DFT results

DFT-LDA gives Hf3SnO8 (space group P3m1) (biaxial ε∥ = +1.5%, (0001) plane) an electron effective mass of 1.12 electron masses.

HSE06@PBE gives zinc telluride (biaxial ε∥ = -1%, (001) plane) a computed band gap of 1.93 eV. Measurements on unstrained ZnTe (F-43m) find a band gap of 2.26 eV.

HSE06@PBE predicts that MoW3S2Se6 (space group Pm) (+3% [010] uniaxial strain) has a computed smallest direct gap of 1.650 eV.

PBE+SOC predicts that L21 ZnNi2Ge (pressurized to 6 GPa) has a density of states within about 0.2 eV of the Fermi level of 0.446 states/eV per atom and a mean Fermi velocity of 6.710 10⁵ m/s.

DFT (PBEsol) predicts that ZrTa4C5 (space group C2/m) (+0.8% biaxial strain in the (001) plane) has a computed band gap of 0.00 eV.

DFT (PBEsol) gives TiZrBa2O6 (space group P4/mmm) (+3% [110] uniaxial strain) a volume of 13.8 Å³ per atom.

DFT (PBEsol) predicts that Sr2CoMoO6 (space group Fm-3m) has a magnetic moment of 0.30 μB per atom.

PBE+D3(BJ) predicts that ordered GaSe0.625S0.375 (space group P3m1) (biaxially strained by +1% in the (0001) plane, cell otherwise fixed) has a computed smallest direct gap of 0.835 eV.